Simulation summary

cubic Hf5N8Sn in F-43m, #216 / rev-vdW-DF2 / V/N 13.2 Å^3/atom
orthorhombic O4SbTa in Cmc2_1, #36 / PBEsol / V/N 13.6 Å^3/atom [expt.: O4SbTa (Pnna): volume 13.37 Å³/atom (diffraction)]
hexagonal AlPd2Y in P6_3/mmc, #194, ε_biax = -1% in the (0001) plane / r²SCAN-L / V/N 18.7 Å^3/atom
SbO2IF8 in P21/c, at 2 GPa / r²SCAN+D3(BJ) / V/N 12.5 Å^3/atom [expt.: SbO2IF8 (P21/c) at ambient pressure: volume 14.60 Å³/atom (diffraction)]
orthorhombic ordered Zr5Cu2In0.5Ga0.5 in Cmmm, #65, at 5 GPa / PBEsol / V/N 17.9 Å^3/atom
orthorhombic Ag14CoIr in Cmmm, #65 / PBEsol / V/N 16.1 Å^3/atom
monoclinic C2I4O2Pt2 in C2/c, #15 / PET-OMat-S+D3(BJ) (machine-learned potential) / V/N 27.8 Å^3/atom
Ti2NbCo4Ge4 in Immm / PET-OMAD-S (machine-learned potential) / V/N 13.3 Å^3/atom
tetragonal Ag2Nb5 in I4/mmm, #139, ε_biax = +2.4% in the (110) plane / r²SCAN / V/N 18.2 Å^3/atom
triclinic BiCo2Cu2In2Sb in P1, #1, P1-ordered, unlike-pair fraction 50% / SevenNet-l3i5 (machine-learned potential) / V/N 17.8 Å^3/atom
tetragonal CoMoRu3Ti3 in P4mm, #99, ε_biax = +1% in the (100) plane / HSE06 (remark: doubtful) / V/N 14.3 Å^3/atom
hexagonal In3La3RhSn2 in P-62m, #189 / PBEsol / V/N 25.8 Å^3/atom
Pd2CuSn in Pmmn / PET-OMat-S (machine-learned potential) / V/N 15.8 Å^3/atom
trigonal Bi10La6NbTi in P-31m, #162, ε_biax = -1% in the (0001) plane / PBEsol / V/N 28.3 Å^3/atom
W3Ta2MoAl2 in Pm / PET-OMat-S (machine-learned potential) / V/N 16.3 Å^3/atom
tetragonal Hf5Te4 in I4/m, #87, ε_biax = -0.5% in the (001) plane / r²SCAN / V/N 24.0 Å^3/atom
orthorhombic Ag2GeO4Sr in I222, #23 / mBEEF / V/N 15.2 Å^3/atom
orthorhombic FMnN in Pmn2_1, #31, at 2 GPa / LDA / V/N 9.2 Å^3/atom
rhombohedral LaO3Y in R-3, #148, R-3-ordered, unlike-pair fraction 61% / r²SCAN / V/N 16.0 Å^3/atom
A15 AuZr3, ε_biax = -3% in the (110) plane / r²SCAN / V/N 20.2 Å^3/atom [expt.: unstrained AuZr3 (Pm-3n): volume 20.64 Å³/atom (diffraction)]
Ti3Sn in Cmcm, at 12 GPa / r²SCAN / V/N 16.4 Å^3/atom
monoclinic ClH3LiN in P2_1, #4 / r²SCAN+D3(BJ) / V/N 11.2 Å^3/atom
orthorhombic La4N4NiPd in Cmmm, #65 / r²SCAN / V/N 17.5 Å^3/atom
rhombohedral CuZn7 in R-3m, #166 / PBEsol / V/N 13.6 Å^3/atom